DFT results

## Tl2CuNiF6 (space group P4/mmm), neutral missing Tl atom (VTl), 30-atom cell
r2SCAN+rVV10 results
remark: not the ground state
DOS within ~0.4 eV of EF: 0.320 states/eV per atom
spin polarization ratio near the Fermi energy: -49.72 %
total magnetic moment per cell: 9.995 Bohr magnetons
highest spin moment of any atom: 1.811 Bohr magnetons

## MgZr2Pt, (110) film, about 12 Å thick, with In for the outermost Mg
v2-sregTM results
calculated E_gap: 0.00 eV

## Mn2Hg5(1 0 0) surface (space group P4/mbm), 14.6 Å film
PBEsol+DMFT results
largest long-lived d-shell local moment in the paramagnetic state: 3.758 Bohr magnetons
instantaneous d-shell moment (maximum over sites): 3.832 Bohr magnetons

## ordered SrMg0.25Zn0.75 (space group Pmm2), Sr-site La (LaSr) (next to 2 Mg and 5 Zn), 1 in 16
r²SCAN results
DOS within ~0.4 eV of EF: 0.885 states/eV per atom

## 211 MAX phase Hf2AlC(10-10) surface, 11.2 Å film
vdW-DF3-opt2 results
work function φ: 4.12 eV

## PtCuAl(11-20) surface (space group P-3m1), 6.4 Å film
GGA-PBEsol results
work function φ: 4.95 eV

## Zr2PS2 (space group R-3m), sheet, 1 layer
DFT-LDA results
work function φ: 5.69 eV

## VNi(1 0 0) surface (space group P4/nmm), 8.8 Å film
PET-OMat-S (machine-learned potential) results
surface energy γ: 2.70 J/m^2

## ordered TiP0.5Sb0.5 (space group P63/mmc), Sb-site Sn (SnSb), 1 in 8
r²SCAN results
lattice constant a: 3.631 Å
c lattice constant: 12.63 Å
average bond length at the dopant site (6 nearest neighbors): 2.841 Å
relative variation of the volume per atom: 0.084 %

## SrPdAgGe2 (space group I-4m2), In substituting for Pd, 1 in 5
SOGGA results
DOS within ~0.4 eV of EF: 0.402 states/eV per atom

## B2 GdAl (space group Pm-3m), (110) surface, 5.1 Å film
HSE results
calculated E_gap: 0.00 eV

## Ca2C2At (space group C2/c)
HSE results
DOS within ~0.2 eV of EF: 0.413 states/eV per atom

## Y2AuSi2(1 0 0) surface (space group P4/mbm), 10.2 Å film
HSE results
remark: doubtful
work function φ: 3.08 eV

## Co2B (space group I4/mcm)
HSE results
DOS within ~0.4 eV of EF: 0.236 states/eV per atom
spin polarization ratio near the Fermi energy: -23.77 %
highest spin moment of any atom: 1.673 Bohr magnetons
experimental value: ordered moment = 0.764 μB (for Co, saturation magnetization)

## Ca3SiO4Br2(1 1 0) surface (space group P-1), 8.8 Å film
rVV10 results
E_vac − E_CBM: 2.64 eV

## β-BiNbO4, Nb-site Ru (RuNb) (site 1 of 2), 1 in 4
BEEF-vdW results
total magnetic moment per cell: 3 Bohr magnetons
highest spin moment of any atom: 1.829 Bohr magnetons

## Ti4Fe3Pd (space group P4/mmm), neutral Ti-on-Fe antisite (site 2 of 3), 32-atom cell, from the pure elements
OFR2 results
remark: doubtful: it includes the strain energy of another functional's geometry
energy of formation: 0.62 eV

## Mg3HfZr12 (space group P4/mmm), neutral Hf interstitial (Hf_i), 32-atom cell, from the pure elements
r2SCAN-L results
remark: doubtful: it includes the strain energy of another functional's geometry
energy of formation: 4.35 eV

## Rh2InP(1 0 0) surface (space group Pmmn), 3.5 Å film
r²SCAN results
remark: doubtful
DOS within ~0.2 eV of EF: 0.363 states/eV per atom

## Mg4La2PtCu (space group Amm2)
r²SCAN results
enthalpy of formation: -0.47 eV atom⁻¹

## KAuCdS2 (space group P2/c)
HSE results
calculated E_gap: 2.96 eV

## PbS (space group P21/m), Pb-site Au (AuPb) (6-fold site), 1 in 16
r2SCAN+rVV10 results
substitution energy: 2.15 eV

## Ba2Ca3Ag2 (space group C2/m), (110) surface, 8.4 Å film
HSE03 results
remark: doubtful: it includes the strain energy of another functional's geometry
surface energy γ: 0.46 J/m^2

## Co5Pt3Ni6 (space group P3m1)
EAM (force field) results
shear modulus (VRH average): 59.22 GPa
VRH-averaged elastic modulus E: 160.4 GPa
single-crystal elastic constant C11: 264.6 GPa
single-crystal elastic constant C12: 162.3 GPa
single-crystal elastic constant C13: 126.4 GPa
single-crystal elastic constant C33: 292.6 GPa